{"compound": "trigonal Ge5Si", "space_group": "P-3m1", "system": "biaxial ε∥ = -3%, (0001) plane", "method": "LDA", "remark": "without LO-TO splitting", "highest phonon wavenumber at q = 0 (without LO–TO splitting) [cm-1]": 413}
{"compound": "orthorhombic ordered In0.5Al0.5P0.5As0.5", "space_group": "Pmm2", "method": "PBEsol", "remark": "without LO-TO splitting", "highest phonon wavenumber at q = 0 (without LO–TO splitting) [cm-1]": 399}
{"compound": "tetragonal Ge2Si", "space_group": "I-4m2", "system": "biaxial ε∥ = +1%, (110) plane", "method": "GFN1-xTB (tight binding)", "remark": "without LO-TO splitting", "highest phonon wavenumber at q = 0 (without LO–TO splitting) [cm-1]": 319}
{"compound": "SnGeO4", "space_group": "I-4m2", "system": "+2.4% uniaxial strain along [001], other dimensions held", "method": "PET-OMAD-S (machine-learned potential)", "remark": "without LO-TO splitting", "highest phonon wavenumber at q = 0 (without LO–TO splitting) [cm-1]": 766}
{"compound": "hexagonal MoRu", "space_group": "P-6m2", "system": "biaxial ε∥ = +0.8%, (0001) plane", "method": "PET-MAD-S 1.6 (machine-learned potential)", "remark": "without LO-TO splitting", "highest phonon wavenumber at q = 0 (without LO–TO splitting) [cm-1]": 150}
{"compound": "trigonal GaBAsSb", "space_group": "P3m1", "method": "LDA", "remark": "without LO-TO splitting", "highest phonon wavenumber at q = 0 (without LO–TO splitting) [cm-1]": 724}
{"compound": "tetragonal HoOs2Sn2", "space_group": "I4/mmm", "method": "MACE-MPA-0 (machine-learned potential)", "remark": "without LO-TO splitting", "highest phonon wavenumber at q = 0 (without LO–TO splitting) [cm-1]": 227}
{"compound": "tetragonal ordered In0.8Al0.2N", "space_group": "I4/mmm", "method": "SevenNet-0 (machine-learned potential)", "remark": "without LO-TO splitting", "highest phonon wavenumber at q = 0 (without LO–TO splitting) [cm-1]": 594}
{"compound": "tetragonal ordered Hf0.5Ti0.5C", "space_group": "P4/mmm", "method": "PET-OMat-S (machine-learned potential)", "remark": "without LO-TO splitting", "highest phonon wavenumber at q = 0 (without LO–TO splitting) [cm-1]": 632}
{"compound": "3C-SiC", "space_group": "F-43m", "system": "+3% biaxial strain in the (001) plane, other dimensions held", "method": "Tersoff (force field)", "remark": "without LO-TO splitting", "highest phonon wavenumber at q = 0 (without LO–TO splitting) [cm-1]": 920, "experiment": "unstrained SiC (3C (zinc blende), F-43m): highest zone-centre phonon = 797.5 cm⁻¹ (292 K, FTIR reflectance)"}
{"compound": "LiNO3", "space_group": "R-3c", "system": "+0.75% uniaxial strain along [11-20]", "method": "PBEsol", "remark": "without LO-TO splitting", "highest phonon wavenumber at q = 0 (without LO–TO splitting) [cm-1]": 1410, "experiment": "unstrained LiNO3 (R-3c): highest zone-centre phonon = 1385 cm⁻¹ (single crystal, polarized Raman spectroscopy)"}
{"compound": "tetragonal NaBiTi2O6", "space_group": "P4mm", "method": "MACE-MPA-0+D3(BJ) (machine-learned potential)", "remark": "doubtful: it relaxed to a cell whose proportions differ from the given one's by over 8%; without LO-TO splitting", "highest phonon wavenumber at q = 0 (without LO–TO splitting) [cm-1]": 761}
{"compound": "hexagonal AcN", "space_group": "P63mc", "method": "MACE-MPA-0 (machine-learned potential)", "remark": "without LO-TO splitting", "highest phonon wavenumber at q = 0 (without LO–TO splitting) [cm-1]": 352}
{"compound": "orthorhombic CdBe4SSe4", "space_group": "Imm2", "method": "PBEsol", "remark": "without LO-TO splitting", "highest phonon wavenumber at q = 0 (without LO–TO splitting) [cm-1]": 589}
{"compound": "YCuOS", "space_group": "Pmm2", "system": "+1.6% biaxial strain in the (001) plane", "method": "MACE-MPA-0 (machine-learned potential)", "remark": "without LO-TO splitting", "highest phonon wavenumber at q = 0 (without LO–TO splitting) [cm-1]": 378}
{"compound": "orthorhombic SiCO4", "space_group": "Cmmm", "method": "LDA", "remark": "without LO-TO splitting", "highest phonon wavenumber at q = 0 (without LO–TO splitting) [cm-1]": 1002}
{"compound": "rhombohedral MgS2", "space_group": "R-3m", "system": "starting from the R-3m structure", "method": "PBE", "remark": "without LO-TO splitting", "highest phonon wavenumber at q = 0 (without LO–TO splitting) [cm-1]": 495}
{"compound": "Hf2Zr3MoN6", "space_group": "Cm", "method": "PET-OMat-S (machine-learned potential)", "remark": "without LO-TO splitting", "highest phonon wavenumber at q = 0 (without LO–TO splitting) [cm-1]": 633}
{"compound": "Pt2Mo-type VNi2", "system": "+2% [100] uniaxial strain", "method": "r²SCAN", "remark": "without LO-TO splitting", "highest phonon wavenumber at q = 0 (without LO–TO splitting) [cm-1]": 275}
{"compound": "Mg10AlBi", "space_group": "C2", "method": "SevenNet-0 (machine-learned potential)", "remark": "without LO-TO splitting", "highest phonon wavenumber at q = 0 (without LO–TO splitting) [cm-1]": 214}
{"compound": "calcite-type InBO3", "space_group": "R-3c", "system": "-1.5% biaxial strain in the (0001) plane, other dimensions held", "method": "PBEsol", "remark": "without LO-TO splitting", "highest phonon wavenumber at q = 0 (without LO–TO splitting) [cm-1]": 1257}
{"compound": "zinc-blende CdSe", "system": "pressure: 6 GPa", "method": "PET-OMAD-S (machine-learned potential)", "remark": "without LO-TO splitting", "highest phonon wavenumber at q = 0 (without LO–TO splitting) [cm-1]": 197, "experiment": "CdSe (zincblende, F-43m) at ambient pressure: zone-centre TO phonon = 169 cm⁻¹ (300 K)"}
{"compound": "monoclinic ordered AlAs0.25P0.25Sb0.5", "space_group": "Pm", "system": "pressure: 4.5 GPa", "method": "PBE", "remark": "without LO-TO splitting", "highest phonon wavenumber at q = 0 (without LO–TO splitting) [cm-1]": 427}
{"compound": "trigonal ordered In0.5Al0.5P", "space_group": "P3m1", "system": "cell parameters taken from GaAlP2", "method": "PBEsol", "remark": "without LO-TO splitting", "highest phonon wavenumber at q = 0 (without LO–TO splitting) [cm-1]": 478}